DFT (LDA) predicts that a 2D slab of Sc<sub>2</sub>Se<sub>2</sub>Te (R3m) (thickness 1 layer) (remark: doubtful) has a conduction band minimum below the vacuum level of 5.3 eV. revTPSS predicts that the (110) surface of LiNO2 (Imm2) (13.9 Å film) has a conduction band minimum below the vacuum level of 4.0 eV. DFT (PBEsol) predicts that the (001) facet of ZrHfO<sub>4</sub> (P2<sub>1</sub>) (film 5.2 angstroms in thickness) has a conduction band minimum below the vacuum level of 1.6 eV. r2SCAN+rVV10 predicts that a sheet of SnGeS2Se2 (Pm) (3 layers) (remark: doubtful) has a conduction band minimum below the vacuum level of 5.5 eV. PBE+D3(BJ) predicts that the (11-20) surface of InAlPAs (R3m) (8.1 Å film) has a conduction band minimum below the vacuum level of 3.9 eV. DFT (PBEsol) predicts that the (110) facet of TiCs<sub>2</sub>Cl<sub>4</sub>Br<sub>2</sub> (Imm2) (film 6.0 angstroms in thickness) has a conduction band minimum below the vacuum level of 4.4 eV. rSCAN gives a (110) film of AlAs (about 12 Å thick, with N for the outermost As) a conduction band minimum below the vacuum level of 4.6 eV. rev-vdW-DF2 predicts that a 2D slab of MnCdCl<sub>4</sub> (P2/m) (thickness 1 layer) has a conduction band minimum below the vacuum level of 4.7 eV. When InSe (layered, R3m) is measured, the electron affinity is 4.45 eV (few layers). r2SCAN+D3(BJ) predicts that a 2D slab of β-InSe (P6<sub>3</sub>/mmc) (2-layer) has a conduction band minimum below the vacuum level of 4.4 eV. rev-vdW-DF2 predicts that the (11-20) facet of Al<sub>2</sub>CS (R-3m) (film 6.4 angstroms in thickness) has a conduction band minimum below the vacuum level of 4.3 eV. hybrid DFT (HSE06) gives a 2D slab of Hf<sub>3</sub>S<sub>5</sub>Te a conduction band minimum below the vacuum level of 4.7 eV. WC gives the (010) facet of SnGeSi<sub>4</sub> (Imm2) (slab thickness 12.0 Å, H-passivated) a conduction band minimum below the vacuum level of 3.7 eV. PBEsol+D3(BJ) gives the (010) surface of MgBe3O4 (Cm) (4.3 Å film) a conduction band minimum below the vacuum level of 2.1 eV. Experimentally, CdSe (hexagonal, P63mc) has an electron affinity of 4.95 eV. PBE0@PBE gives the (11-20) facet of wurtzite CdSe (P6<sub>3</sub>mc) (film 4.3 angstroms in thickness) a conduction band minimum below the vacuum level of 3.2 eV. PW91 gives the (11-20) facet of HgCdSe<sub>2</sub> (P3m1) (film 6.5 angstroms in thickness) a conduction band minimum below the vacuum level of 3.9 eV. In the lab, TiO2 (anatase, I41/amd) shows an electron affinity of 3.9 eV. DFT (r2SCAN) gives the (110) facet of anatase TiO<sub>2</sub> (film 6.7 angstroms in thickness) a conduction band minimum below the vacuum level of 4.3 eV. HSE06@PBE predicts that a 2D slab of In<sub>2</sub>SeS (R3m) (3-layer) (remark: doubtful) has a conduction band minimum below the vacuum level of 4.8 eV. DFT (PBEsol) predicts that the (111) facet of antifluorite Li<sub>2</sub>Se (Fm-3m) (film 13.7 angstroms in thickness) has a conduction band minimum below the vacuum level of 1.4 eV. hybrid DFT (HSE06) gives the (11-20) surface of KO3Br (R3m) (9.1 Å film) a conduction band minimum below the vacuum level of 1.6 eV. RPBE+D3 predicts that a thin (010)-oriented layer of ZnHg<sub>2</sub>Te<sub>3</sub> (slab thickness ca. 13 Å, Miller indices {110} in the underlying cubic lattice, Se substitution at the outermost Te positions) has a conduction band minimum below the vacuum level of 4.3 eV. DFT (PBEsol) predicts that the (100) surface of CaSrO4 (I422) (12.1 Å film) has a conduction band minimum below the vacuum level of 1.4 eV. HSE06@PBE predicts that a 2D slab of Sn<sub>3</sub>Se<sub>5</sub>S (R3) (2-layer) (remark: doubtful) has a conduction band minimum below the vacuum level of 5.1 eV. In experiments on ZnSe (F-43m), the electron affinity is 4.09 eV (approximate value). HSE06@PBE gives the (10-10) facet of wurtzite ZnSe (film 13.8 angstroms in thickness) a conduction band minimum below the vacuum level of 3.7 eV. DFT (LDA) predicts that a 2D slab of rhombohedral Sb<sub>2</sub>Te<sub>3</sub> (thickness 1 layer) has a conduction band minimum below the vacuum level of 4.4 eV. MS2 gives the (010) facet of RbBSe<sub>3</sub> (P2<sub>1</sub>/c) (film 6.1 angstroms in thickness) a conduction band minimum below the vacuum level of 1.6 eV. DFT (LDA) predicts that a 2D slab of GaInS<sub>2</sub> (P-3m1) (2-layer) has a conduction band minimum below the vacuum level of 4.7 eV. RPBE gives the (100) facet of Al<sub>3</sub>PAs<sub>2</sub> (I-4m2) (film 5.9 angstroms in thickness) a conduction band minimum below the vacuum level of 4.9 eV. HSE06@PBE gives a 2D slab of SbAsO<sub>4</sub> (P2<sub>1</sub>/m) (thickness 1 layer) a conduction band minimum below the vacuum level of 2.4 eV. DFT (PBEsol) gives a 2D slab of Sn<sub>2</sub>Ge<sub>2</sub>SeS<sub>7</sub> (remark: doubtful) a conduction band minimum below the vacuum level of 5.6 eV. DFT (r2SCAN) predicts that the (11-20) facet of Zn<sub>2</sub>Cd<sub>3</sub>S<sub>3</sub>Se<sub>2</sub> (R3m) (film 4.0 angstroms in thickness) has a conduction band minimum below the vacuum level of 3.6 eV. DFT (PBE) gives the (100) surface of Sr2HfTiO6 (I4/m) (5.7 Å film) a conduction band minimum below the vacuum level of 1.8 eV. Measurements on AlN (wurtzite, P63mc) find an electron affinity of 1.9 eV (298 K). DFT (LDA) gives the (110) facet of zinc-blende AlN (film 4.6 angstroms in thickness) a conduction band minimum below the vacuum level of 3.8 eV.